Relaxed structures from a DFT study of Be on Ta's site in LiTaO3 (R3c)

They can include metastable forms and reference structures, such as a clean host or a free molecule. Learned potentials proposed many of the starting structures, and made any amorphous part.

A periodic cell (BeLi16O48Ta15, charge +1), relaxed in r2SCAN with forces of up to 0.60 eV/Å left:
80
Lattice="5.1374 -8.8982 0 -5.1374 -8.8982 0 -5.1374 -2.9661 -9.201" pbc="T T T"
Li -2.551 -16.288 -9.154
Li -5.141 -11.788 -9.125
Li -2.583 -7.434 -9.142
Ta -5.141 -14.789 -8.483
Ta -5.106 -5.832 -8.456
Ta -7.779 -10.39 -8.444
Ta -2.515 -10.436 -8.438
O -4.483 -4.324 -7.579
O -4.238 -19.469 -7.477
O -1.616 -15.021 -7.492
O -6.71 -11.678 -7.492
O -1.52 -11.677 -7.459
O -4.205 -10.601 -7.485
O -1.903 -8.86 -7.502
O -7.071 -8.84 -7.487
O -4.101 -7.21 -7.498
O -4.13 -16.083 -7.446
O -6.72 -15.018 -7.397
O -4.497 -13.323 -7.41
Be 0.017 -11.84 -7.072
Li -5.093 -17.747 -6.981
Li -5.123 -8.883 -6.982
Li -2.455 -13.28 -6.794
Li -2.668 -4.367 -6.781
Ta -2.514 -16.306 -6.207
Ta -5.153 -11.809 -6.171
Ta -2.593 -7.462 -6.187
Li -5.144 -14.794 -5.498
O 0.011 -11.997 -5.308
O -3.588 -17.621 -5.21
O -3.118 -14.723 -5.217
O -0.805 -13.22 -5.158
O -6.233 -13.132 -5.218
O -3.513 -12.057 -5.163
O -5.831 -10.321 -5.174
O -3.581 -8.779 -5.206
O -0.887 -7.754 -5.24
O -6.039 -7.586 -5.181
O -3.637 -3.282 -5.184
O -3.158 -5.971 -5.122
Li 2.449 -10.434 -4.605
Li -5.059 -5.934 -4.509
Li -2.739 -10.393 -4.406
Ta -5.163 -8.872 -3.89
Ta -2.645 -13.346 -3.817
Ta 0.122 -8.684 -3.791
Ta -2.513 -4.548 -3.802
O -1.895 -11.769 -2.959
O 1.02 -10.197 -2.984
O -1.565 -9.133 -2.987
O -1.57 -14.623 -2.874
O 0.934 -13.569 -2.876
O -4.125 -10.165 -2.87
O -1.953 -2.931 -2.922
O -1.61 -17.972 -2.83
O -4.204 -13.478 -2.806
O -4.513 -7.385 -2.846
O 0.782 -7.306 -2.805
O -1.549 -5.825 -2.829
Li 0.027 -11.841 -2.466
Li -2.555 -7.448 -2.226
Li -0.032 -2.913 -2.239
Li -2.481 -16.251 -2.137
Ta -2.512 -10.39 -1.583
Ta 2.536 -10.396 -1.591
Ta -0.004 -14.773 -1.547
Ta 0.005 -5.881 -1.45
Li -5.123 -8.888 -0.882
O -3.155 -8.807 -0.677
O -0.924 -1.708 -0.66
O -1.023 -16.143 -0.633
O -0.675 -13.281 -0.555
O -3.527 -11.678 -0.601
O 1.558 -11.707 -0.601
O -0.894 -10.533 -0.572
O 1.921 -8.869 -0.58
O -0.987 -7.228 -0.561
O -3.513 -6.1 -0.553
O -0.662 -4.367 -0.56
O 1.65 -6.115 -0.539

A periodic cell (BeLi16O48Ta15, charge +2, atomic moments summing to 0.9 μB), relaxed in r2SCAN with forces of up to 0.39 eV/Å left:
80
Lattice="5.1374 -8.8982 0 -5.1374 -8.8982 0 -5.1374 -2.9661 -9.201" pbc="T T T"
Li -2.557 -16.292 -9.148
Li -5.128 -11.826 -9.127
Li -2.573 -7.414 -9.138
Ta -5.143 -14.803 -8.494
Ta -7.767 -10.39 -8.452
Ta -5.114 -5.844 -8.459
Ta -2.525 -10.425 -8.449
O -4.475 -4.316 -7.571
O -4.259 -19.455 -7.512
O -1.613 -14.993 -7.467
O -6.735 -11.682 -7.464
O -1.528 -11.697 -7.468
O -4.2 -10.608 -7.484
O -1.901 -8.869 -7.483
O -7.087 -8.834 -7.484
O -4.104 -7.196 -7.487
O -4.127 -16.074 -7.439
O -6.723 -15.033 -7.415
O -4.523 -13.314 -7.431
Be 0.007 -11.822 -7.4
Li -5.086 -17.747 -6.963
Li -5.127 -8.881 -6.971
Li -2.556 -13.286 -6.887
Li -2.627 -4.436 -6.864
Ta -2.514 -16.303 -6.198
Ta -5.157 -11.815 -6.178
Ta -2.589 -7.463 -6.189
Li -5.138 -14.808 -5.546
O -3.595 -17.606 -5.19
O -3.117 -14.707 -5.216
O -6.219 -13.139 -5.205
O -3.5 -12.075 -5.176
O -5.827 -10.317 -5.187
O -3.579 -8.773 -5.207
O -0.887 -7.741 -5.228
O -6.033 -7.583 -5.187
O -0.616 -13.169 -5.074
O 0.058 -11.999 -5.095
O -3.141 -5.935 -5.141
O -3.706 -3.206 -5.137
Li 2.496 -10.365 -4.546
Li -5.003 -6.011 -4.458
Li -2.733 -10.397 -4.418
Ta -5.164 -8.885 -3.906
Ta -2.73 -13.354 -3.789
Ta 0.12 -8.656 -3.76
Ta -2.467 -4.591 -3.781
O -1.921 -11.779 -2.967
O 1.008 -10.184 -2.969
O -1.575 -9.134 -2.991
O -1.617 -17.988 -2.851
O -1.57 -14.595 -2.902
O 0.955 -13.58 -2.886
O -4.135 -10.163 -2.867
O -4.527 -7.384 -2.86
O -1.965 -2.935 -2.933
O -4.26 -13.467 -2.782
O 0.781 -7.285 -2.776
O -1.553 -5.856 -2.788
Li 0.015 -11.847 -2.343
Li -2.464 -16.261 -2.172
Li -2.581 -7.482 -2.232
Li -0.053 -2.889 -2.217
Ta 0.005 -14.776 -1.553
Ta -2.519 -10.397 -1.584
Ta 2.531 -10.393 -1.587
Ta 0.002 -5.904 -1.421
Li -5.123 -8.888 -1.021
O -3.155 -8.809 -0.676
O -0.927 -1.705 -0.659
O -1.025 -16.138 -0.642
O -0.67 -13.272 -0.577
O -3.534 -11.673 -0.593
O 1.558 -11.713 -0.605
O -0.889 -10.549 -0.593
O 1.929 -8.866 -0.581
O -3.507 -6.106 -0.566
O -0.978 -7.247 -0.524
O 1.658 -6.103 -0.518
O -0.663 -4.374 -0.535

A periodic cell (BeLi16O48Ta15, charge +1), relaxed in r2SCAN with forces of up to 0.37 eV/Å left:
80
Lattice="5.1374 -8.8982 0 -5.1374 -8.8982 0 -5.1374 -2.9661 -9.201" pbc="T T T"
Li -2.535 -7.422 -9.155
Li -5.132 -11.852 -9.135
Li -7.645 -7.432 -9.122
Ta -2.501 -10.447 -8.453
Ta -5.093 -14.84 -8.45
Ta -7.767 -10.396 -8.435
Ta -5.102 -5.866 -8.446
O -1.498 -11.743 -7.591
O -4.209 -19.529 -7.469
O -6.747 -15.07 -7.487
O -1.621 -15.04 -7.504
O -6.72 -11.716 -7.486
O -4.184 -10.63 -7.498
O -7.055 -8.855 -7.487
O -1.916 -8.874 -7.496
O -4.117 -7.245 -7.489
O -4.467 -4.386 -7.487
O -4.125 -16.154 -7.449
O -4.483 -13.327 -7.445
Be 0.008 -11.874 -7.087
Li -7.691 -13.407 -6.985
Li -5.118 -8.91 -6.941
Li -2.443 -13.293 -6.792
Li 0.016 -9.005 -6.805
Ta -2.519 -16.326 -6.181
Ta -5.152 -11.839 -6.182
Ta -2.566 -7.449 -6.207
O -0.116 -11.811 -5.332
O -3.557 -17.626 -5.183
O -3.096 -14.726 -5.214
O -6.24 -13.162 -5.216
O -1.01 -13.006 -5.195
O -0.77 -10.496 -5.155
O -5.793 -10.312 -5.211
O -3.552 -8.755 -5.201
O -0.914 -7.719 -5.205
O -6.03 -7.589 -5.177
O -3.186 -5.847 -5.233
O -3.575 -12.071 -5.123
Li -5.067 -14.853 -4.847
Li 0.022 -14.705 -4.607
Li -2.618 -10.428 -4.519
Li -2.474 -19.113 -4.41
Ta -5.097 -8.881 -3.893
Ta -2.645 -13.331 -3.805
Ta 0.04 -8.865 -3.825
Ta -2.457 -4.648 -3.788
O 0.934 -13.572 -2.982
O 1.034 -10.27 -2.954
O -1.988 -2.961 -3.002
O -1.6 -18.031 -2.881
O -1.549 -14.632 -2.916
O -4.266 -13.562 -2.875
O -1.921 -11.815 -2.876
O -4.127 -10.187 -2.855
O -1.603 -9.119 -2.881
O 0.699 -7.4 -2.858
O -4.472 -7.406 -2.844
O -1.557 -5.914 -2.84
Li 0.019 -11.892 -2.366
Li -2.503 -16.303 -2.244
Li -0.021 -2.952 -2.237
Li -2.551 -7.508 -2.148
Ta 0.016 -14.797 -1.58
Ta -2.51 -10.404 -1.55
Ta 2.543 -10.421 -1.577
Ta 0.048 -5.962 -1.455
Li -5.126 -8.908 -0.864
O -1.009 -16.141 -0.665
O -0.905 -1.755 -0.68
O -0.624 -13.287 -0.607
O -3.534 -11.705 -0.573
O 1.592 -11.746 -0.59
O -0.889 -10.576 -0.558
O 1.93 -8.886 -0.616
O -3.179 -8.837 -0.63
O -0.972 -7.275 -0.553
O -3.486 -6.125 -0.584
O 1.699 -6.135 -0.578
O -0.628 -4.43 -0.579

A periodic cell (BeLi16O48Ta15, charge +1), relaxed in r2SCAN with forces of up to 0.40 eV/Å left:
80
Lattice="5.1374 -8.8982 0 -5.1374 -8.8982 0 -5.1374 -2.9661 -9.201" pbc="T T T"
Li -2.635 -16.361 -9.183
Li -5.166 -11.888 -9.116
Li -2.562 -7.423 -9.115
Li -0.043 -11.894 -9.022
Ta -5.155 -14.832 -8.489
Ta -2.568 -10.39 -8.47
Ta -5.185 -6.07 -8.534
Ta -7.806 -10.383 -8.392
O -4.297 -19.401 -7.488
O -4.089 -16.089 -7.494
O -6.778 -15.069 -7.507
O -4.517 -13.283 -7.531
O -6.708 -11.672 -7.465
O -1.521 -11.643 -7.497
O -4.208 -10.597 -7.488
O -7.087 -8.82 -7.504
O -1.918 -8.846 -7.54
O -4.151 -7.302 -7.5
O -1.583 -14.927 -7.405
O -4.312 -4.4 -7.445
Li -2.583 -13.256 -6.981
Li -5.128 -17.651 -6.864
Li -7.575 -13.357 -6.867
Li -5.161 -8.931 -6.856
Be -0.297 -11.164 -6.534
Ta -5.135 -11.876 -6.177
Ta -2.586 -7.467 -6.17
Ta -2.538 -16.294 -6.15
O 0.402 -12.752 -6.103
O -3.531 -3.369 -5.432
O -0.632 -10.316 -5.255
O -3.556 -17.568 -5.174
O -3.123 -14.713 -5.176
O -6.142 -13.199 -5.2
O -3.424 -12.12 -5.229
O -5.778 -10.359 -5.198
O -3.561 -8.793 -5.193
O -6.033 -7.644 -5.202
O -0.921 -7.626 -5.234
O -3.213 -5.963 -5.178
Li -2.515 -10.443 -4.619
Li 2.548 -10.338 -4.551
Li -0.028 -6.024 -4.603
Li -5.048 -6.083 -4.452
Ta -0.067 -9.01 -3.965
Ta -5.135 -8.942 -3.858
Ta -2.581 -4.535 -3.862
Ta -2.781 -13.334 -3.751
O -1.578 -14.611 -2.978
O 0.873 -13.569 -2.967
O -2.009 -2.922 -2.996
O -1.655 -18.027 -2.91
O -1.94 -11.834 -2.923
O -4.161 -10.258 -2.868
O 0.99 -10.221 -2.916
O -1.677 -9.118 -2.901
O -4.517 -7.377 -2.921
O 0.591 -7.354 -2.924
O -1.618 -5.805 -2.861
O -4.346 -13.477 -2.819
Li -0.015 -11.879 -2.304
Li 2.553 -7.434 -2.322
Li -2.623 -7.447 -2.207
Li -0.119 -2.91 -2.222
Ta -0.027 -14.84 -1.577
Ta -2.579 -10.353 -1.558
Ta 2.532 -10.383 -1.577
Ta -0.031 -6.094 -1.552
O -1.053 -16.156 -0.667
O -0.651 -13.309 -0.607
O 1.551 -11.728 -0.629
O -0.937 -10.588 -0.605
O 1.903 -8.871 -0.593
O -3.23 -8.846 -0.577
O -1.042 -7.301 -0.555
O -3.521 -6.155 -0.613
O 1.621 -6.133 -0.615
O -0.945 -1.738 -0.608
O -3.581 -11.66 -0.518
O -0.687 -4.455 -0.548

A periodic cell (BeLi38O114Ta37, charge -3), relaxed in r2SCAN:
190
Lattice="7.706 10.3812 4.6005 12.8434 -1.483 -4.6005 -5.1374 11.8642 -4.6005" pbc="T T T"
Li 7.703 10.381 -8.614
O 8.416 8.869 -7.602
O 6.045 10.523 -7.602
O 8.658 11.749 -7.602
Li 10.057 9.142 -6.751
Li 7.599 13.033 -6.753
Li 5.473 8.965 -6.748
Ta 10.265 5.956 -6.19
Ta 2.597 10.373 -6.19
Ta 10.257 14.807 -6.19
Be 7.706 10.381 -5.314
O 12.209 3.017 -5.233
O 9.28 4.603 -5.226
O 6.793 5.736 -5.233
O 11.921 5.724 -5.232
O 9.623 7.442 -5.188
O 4.529 7.476 -5.214
O 1.566 9.059 -5.23
O 11.81 9.08 -5.214
O -0.922 10.164 -5.233
O 4.203 10.19 -5.187
O 1.918 11.907 -5.228
O 12.186 11.912 -5.233
O 4.141 13.494 -5.231
O 9.293 13.509 -5.186
O 6.78 14.583 -5.215
O 11.923 14.631 -5.227
O 9.632 16.359 -5.232
O 11.834 17.961 -5.231
O 6.731 9.152 -5.105
O 9.257 10.149 -5.105
O 7.131 11.837 -5.104
Li 7.695 7.481 -4.655
Li 10.225 11.82 -4.654
Li 10.276 2.941 -4.591
Li 5.201 11.839 -4.649
Li -0.019 11.873 -4.591
Li 12.864 16.325 -4.587
Li 2.584 7.434 -4.541
Li 12.818 7.416 -4.541
Li 7.716 16.289 -4.541
Ta 10.277 -0.05 -3.868
Ta 12.858 4.444 -3.898
Ta 7.714 4.46 -3.893
Ta -0.012 8.885 -3.898
Ta 5.216 8.909 -3.898
Ta 10.223 8.959 -3.898
Ta 2.574 13.332 -3.893
Ta 7.677 13.271 -3.898
Ta 12.828 13.347 -3.893
Ta -2.614 13.366 -3.867
Ta 10.269 17.81 -3.898
Ta 15.453 17.823 -3.867
O 8.58 -0.196 -2.936
O 5.797 1.537 -2.94
O 10.905 1.526 -2.917
O 3.585 3.134 -2.939
O 8.706 3.129 -2.929
O 13.859 3.138 -2.926
O 11.21 4.243 -2.922
O 6.067 4.253 -2.941
O 3.223 5.981 -2.925
O 8.36 5.976 -2.912
O 13.49 5.987 -2.939
O 1.008 7.568 -2.937
O 6.139 7.553 -2.89
O 11.277 7.581 -2.917
O -1.643 8.674 -2.926
O 3.495 8.687 -2.919
O 8.63 8.696 -2.857
O 13.757 8.699 -2.924
O 0.637 10.415 -2.923
O 5.785 10.424 -2.859
O 10.938 10.438 -2.892
O 16.042 10.437 -2.941
O -1.563 12.038 -2.913
O 3.564 12.017 -2.911
O 8.703 12.023 -2.856
O 13.831 12.025 -2.94
O 0.925 13.14 -2.931
O 11.194 13.15 -2.912
O 6.04 13.151 -2.892
O 16.319 13.15 -2.939
O -1.891 14.911 -2.936
O 3.218 14.863 -2.942
O 8.345 14.874 -2.919
O 13.485 14.873 -2.931
O 16.428 16.425 -2.935
O 1 16.455 -2.938
O 6.137 16.463 -2.923
O 11.27 16.485 -2.922
O 3.49 17.572 -2.94
O 8.619 17.587 -2.939
O 13.776 17.578 -2.915
O 10.9 19.331 -2.928
Li 7.707 1.483 -2.274
Li 0.005 5.932 -2.266
Li 5.14 5.924 -2.26
Li 10.283 5.935 -2.277
Li 15.406 5.933 -2.266
Li 2.568 10.369 -2.277
Li 12.846 10.385 -2.26
Li 0 14.824 -2.274
Li 5.129 14.828 -2.26
Li 10.266 14.833 -2.277
Li 15.407 14.829 -2.274
Li 7.705 19.271 -2.266
Li 7.705 10.38 -2.195
Ta 10.291 2.948 -1.603
Ta 0.009 2.951 -1.573
Ta 5.144 2.961 -1.582
Ta 2.59 7.444 -1.605
Ta 7.705 7.404 -1.577
Ta 12.806 7.416 -1.605
Ta 17.987 7.427 -1.573
Ta -0.022 11.855 -1.603
Ta 5.131 11.868 -1.577
Ta 10.283 11.865 -1.577
Ta 15.411 11.87 -1.583
Ta 2.562 16.307 -1.582
Ta 7.722 16.277 -1.605
Ta 12.849 16.334 -1.603
Ta 5.122 20.759 -1.573
O 4.173 1.64 -0.661
O 1.688 2.788 -0.676
O 17.291 8.965 -0.677
O 17.043 11.69 -0.663
O 1.904 17.811 -0.664
O 4.14 19.387 -0.677
O 1.963 0.045 -0.63
O 6.803 2.763 -0.636
O 4.499 4.506 -0.638
O 9.643 4.486 -0.634
O 1.574 6.104 -0.634
O 6.714 6.078 -0.609
O 11.846 6.073 -0.627
O 4.222 7.21 -0.622
O 9.358 7.199 -0.616
O 14.477 7.208 -0.635
O 7.063 8.939 -0.602
O 12.195 8.949 -0.623
O 1.908 8.95 -0.628
O 4.126 10.541 -0.615
O 9.277 10.544 -0.6
O 14.398 10.539 -0.636
O 19.529 10.574 -0.629
O 1.633 11.651 -0.633
O 6.78 11.659 -0.601
O 11.928 11.672 -0.61
O 4.478 13.392 -0.611
O 9.636 13.402 -0.617
O 14.756 13.407 -0.636
O 1.561 14.971 -0.635
O 6.703 14.983 -0.622
O 11.844 15.004 -0.633
O 4.223 16.096 -0.638
O 9.367 16.119 -0.628
O 7.069 17.83 -0.635
O 1.627 20.523 -0.628
Li 7.721 4.436 0.032
Li 2.582 4.462 0.024
Li 5.132 8.897 0.04
Li 10.277 8.891 0.039
Li 15.393 8.9 0.024
Li 2.553 13.338 0.031
Li 7.71 13.349 0.039
Li 12.846 13.363 0.031
Li 5.143 17.775 0.024
Ta 5.135 5.928 0.723
Ta 10.278 5.923 0.714
Ta 2.56 10.38 0.714
Ta 7.705 10.379 0.733
Ta 12.845 10.378 0.723
Ta 5.136 14.832 0.724
Ta 10.279 14.836 0.714
O 3.495 5.739 1.679
O 5.782 7.467 1.667
O 10.927 7.459 1.659
O 8.702 9.046 1.68
O 3.564 9.052 1.661
O 13.83 9.055 1.68
O 6.052 10.185 1.679
O 11.191 10.171 1.667
O 8.363 11.911 1.678
O 6.144 13.504 1.668
O 8.626 14.631 1.66
O 5.792 16.348 1.678
Li 7.701 7.391 2.344
Li 5.12 11.877 2.344
Li 10.295 11.869 2.344

A periodic cell (BeLi38O114Ta37, charge -1), relaxed in r2SCAN:
190
Lattice="7.706 10.3812 4.6005 12.8434 -1.483 -4.6005 -5.1374 11.8642 -4.6005" pbc="T T T"
Li 7.604 10.362 -8.792
O 5.999 10.541 -7.714
O 8.665 11.528 -7.379
O 8.204 8.815 -7.34
Li 5.44 8.995 -6.866
Li 10.181 8.956 -6.795
Li 7.634 13.164 -6.84
Ta 10.281 5.94 -6.181
Ta 2.597 10.365 -6.225
Ta 10.267 14.825 -6.181
O 7.452 9.183 -6.114
Be 8.15 10.728 -5.926
O 4.314 10.144 -5.275
O 12.187 3.011 -5.218
O 9.271 4.619 -5.225
O 11.932 5.695 -5.235
O 6.795 5.753 -5.245
O 4.588 7.529 -5.225
O 9.685 7.479 -5.233
O 11.891 9.042 -5.202
O 1.609 9.06 -5.209
O -0.923 10.164 -5.235
O 9.512 10.291 -5.152
O 1.945 11.884 -5.214
O 7.233 11.851 -5.184
O 12.218 11.913 -5.232
O 4.144 13.481 -5.226
O 9.322 13.536 -5.164
O 6.769 14.601 -5.214
O 11.934 14.627 -5.237
O 9.632 16.364 -5.227
O 11.832 17.967 -5.238
Li 7.764 7.515 -4.787
Li 5.295 11.791 -4.72
Li 10.251 2.965 -4.572
Li 2.513 7.36 -4.605
Li -0.02 11.861 -4.555
Li 7.706 16.273 -4.561
Li 12.791 16.316 -4.586
Li 12.794 7.401 -4.533
Li 10.334 11.92 -4.534
Ta 15.369 17.672 -3.952
Ta 10.232 0.005 -3.892
Ta 7.694 4.466 -3.883
Ta -0.005 8.879 -3.9
Ta 10.252 9.027 -3.934
Ta 7.693 13.245 -3.931
Ta 2.571 13.301 -3.903
Ta 12.845 13.349 -3.894
Ta 10.252 17.82 -3.907
Ta 12.815 4.42 -3.847
Ta 4.945 8.915 -3.802
Ta -2.648 13.306 -3.81
O 6.147 7.652 -3.016
O 8.614 8.721 -2.966
O 5.799 10.417 -2.986
O 16.037 10.438 -2.951
O 16.311 13.149 -2.961
O 1.008 16.474 -2.964
O 13.744 17.563 -2.958
O 8.561 -0.169 -2.929
O 5.786 1.53 -2.904
O 10.9 1.553 -2.922
O 3.571 3.143 -2.909
O 8.692 3.14 -2.926
O 13.815 3.098 -2.892
O 6.054 4.248 -2.929
O 11.172 4.262 -2.907
O 3.209 6.029 -2.945
O 8.351 5.991 -2.93
O 13.476 5.96 -2.923
O 0.989 7.559 -2.908
O 11.298 7.604 -2.925
O -1.653 8.681 -2.942
O 13.784 8.698 -2.899
O 3.396 8.764 -2.863
O 0.639 10.419 -2.936
O -1.546 12.001 -2.929
O 3.549 11.995 -2.908
O 8.733 12.045 -2.852
O 13.838 12.018 -2.948
O 0.928 13.138 -2.934
O 6.045 13.113 -2.94
O 11.21 13.141 -2.917
O -1.947 14.874 -2.921
O 3.227 14.856 -2.931
O 8.33 14.888 -2.935
O 13.486 14.877 -2.918
O 16.411 16.423 -2.934
O 6.115 16.483 -2.921
O 11.268 16.496 -2.915
O 3.464 17.603 -2.931
O 8.619 17.6 -2.931
O 10.914 19.345 -2.949
O 10.975 10.431 -2.836
Li 7.691 1.503 -2.272
Li -0.047 5.909 -2.259
Li 5.14 5.937 -2.279
Li 15.395 5.944 -2.256
Li 10.265 5.974 -2.296
Li 7.7 10.39 -2.287
Li -0.02 14.82 -2.294
Li 5.164 14.807 -2.288
Li 10.246 14.83 -2.303
Li 7.677 19.259 -2.264
Li 2.497 10.432 -2.191
Li 12.87 10.382 -2.247
Li 15.414 14.818 -2.247
Ta 5.121 2.946 -1.553
Ta 10.271 2.95 -1.58
Ta -0.017 2.951 -1.57
Ta 7.71 7.443 -1.63
Ta 12.783 7.427 -1.61
Ta 17.974 7.444 -1.571
Ta -0.005 11.848 -1.591
Ta 5.132 11.861 -1.603
Ta 10.291 11.863 -1.553
Ta 15.399 11.881 -1.594
Ta 2.585 16.257 -1.637
Ta 7.719 16.265 -1.627
Ta 12.842 16.316 -1.601
Ta 5.129 20.785 -1.575
Ta 2.5 7.361 -1.528
O 6.666 6.132 -0.684
O 17.262 8.986 -0.716
O 1.664 11.633 -0.656
O 17.046 11.716 -0.695
O 1.906 0.034 -0.578
O 4.123 1.647 -0.61
O 1.616 2.724 -0.581
O 6.79 2.752 -0.623
O 4.484 4.502 -0.626
O 9.607 4.49 -0.617
O 1.572 6.029 -0.585
O 11.817 6.091 -0.619
O 4.195 7.219 -0.642
O 9.332 7.221 -0.641
O 14.472 7.196 -0.638
O 1.888 8.913 -0.597
O 12.197 8.946 -0.59
O 7.067 8.961 -0.641
O 4.139 10.521 -0.64
O 9.291 10.544 -0.592
O 14.393 10.554 -0.624
O 19.512 10.565 -0.646
O 6.784 11.647 -0.64
O 11.935 11.688 -0.571
O 4.493 13.378 -0.638
O 9.648 13.411 -0.597
O 14.753 13.418 -0.643
O 1.57 14.982 -0.642
O 6.688 14.984 -0.639
O 11.848 15.029 -0.604
O 4.215 16.11 -0.646
O 9.353 16.1 -0.628
O 1.888 17.797 -0.638
O 7.092 17.844 -0.642
O 4.126 19.477 -0.551
O 1.634 20.532 -0.621
Li 7.679 4.46 -0.026
Li 10.266 8.892 0.041
Li 15.379 8.891 -0.023
Li 2.563 13.326 0.029
Li 7.697 13.347 0.024
Li 5.175 17.785 0.03
Li 2.585 4.384 0.074
Li 5.134 8.897 0.056
Li 12.851 13.371 0.067
Ta 5.128 5.947 0.706
Ta 10.259 5.925 0.705
Ta 2.57 10.373 0.719
Ta 7.702 10.389 0.718
Ta 12.846 10.388 0.732
Ta 5.13 14.831 0.71
Ta 10.264 14.836 0.73
O 3.487 5.73 1.668
O 5.777 7.474 1.657
O 10.876 7.463 1.687
O 3.578 9.044 1.651
O 8.701 9.063 1.687
O 13.84 9.053 1.704
O 6.056 10.179 1.667
O 11.194 10.185 1.706
O 8.35 11.925 1.67
O 6.141 13.513 1.658
O 8.632 14.642 1.698
O 5.782 16.352 1.664
Li 7.674 7.432 2.275
Li 5.118 11.876 2.345
Li 10.274 11.887 2.382
